{"formula": "tungsten carbide", "sg": "P4/nmm, no. 129", "xc": "r²SCAN", "volume [Å³/atom]": 10.5, "experiment": "WC (P-6m2): volume = 10.38 Å³/atom (diffraction)"}
{"formula": "WVSiGe3", "sg": "C2, no. 5", "xc": "MS0", "density of states within about 0.2 eV of the Fermi level [states/eV per atom]": 0.512}
{"formula": "BeZnTe2", "sg": "Pna21, no. 33", "xc": "GGA-PBEsol", "volume [Å³/atom]": 24.7}
{"formula": "NbCu2", "sg": "Immm, no. 71", "xc": "WC", "lowest optical phonon at the zone centre (negative if imaginary) [cm⁻¹]": 135.0}